PET-OMat-S (machine-learned potential) predicts that Ge2Y2Te5 (space group P-3m1) has a bulk modulus B0 of 37 GPa.
SevenNet-0 (machine-learned potential) predicts that alpha-quartz GeO2 (space group P3221) has a mean atomic volume of 14.3 Å³/atom. Experiment gives GeO2 (P3221) a volume of 13.53 Å³/atom (diffraction).
DFT-PBE gives Lu3Sc5Se (space group P-62m) a mean atomic volume of 24.8 Å³/atom.
SevenNet-0 (machine-learned potential) gives orthorhombic Mo2 Nb1 Ti1 (space group Imm2) ((001) plane strained biaxially by -2.25%, remaining dimensions unchanged) a total energy per atom referenced to zero strain of 24.62 meV atom⁻¹ and an average in-plane stress (tensile positive) of -11.13 GPa.
PET-MAD-S 1.6 (machine-learned potential) predicts that trigonal As2 Ca1 Zn2 (space group P3̄m1) has a mean atomic volume of 20.8 Å³/atom. When it is measured, the volume is 21.03 Å³/atom (diffraction).
PBE+U predicts that monoclinic Al6 Eu1 Li6 (space group C2/m) has a formation energy from the elements of -0.17 eV atom⁻¹.
WC gives cubic Ca2 F6 K1 Rb1 (space group Fm3̄m) (under uniaxial strain of +2% in the [001] direction) a mean atomic volume of 17.4 Å³/atom.
DFT-PBE gives half-Heusler TiCoSb (space group F4̄3m) ((111)-plane biaxial strain: -1%) a total energy per atom referenced to zero strain of 2.636 meV atom⁻¹ and an average in-plane stress (tensile positive) of -2.471 GPa.
DFT-r2SCAN gives orthorhombic Si2 Ta1 (space group Fddd) a mean density of states in a window of roughly ±0.2 eV centred on EF of 0.250 states/eV per atom.
MACE-MPA-0 (machine-learned potential) gives tetragonal Zn1 Zr2 (space group I4/mmm) a formation energy from the elements of -0.20 eV atom⁻¹.
MACE-MPA-0 (machine-learned potential) predicts that orthorhombic C1 Li1 (space group Immm) (remark: without LO-TO splitting) has a highest Γ-point phonon frequency of 1764 cm⁻¹. In experiments on it, the highest zone-centre phonon is 1872 cm⁻¹ (powder, Raman at room temperature).
modified Tersoff (force field) predicts that monoclinic Si (space group C2/m) has a mean atomic volume of 20.9 Å³/atom. In the lab, Si (Fd-3m) shows a volume of 20.02 Å³/atom (300 K, diffraction).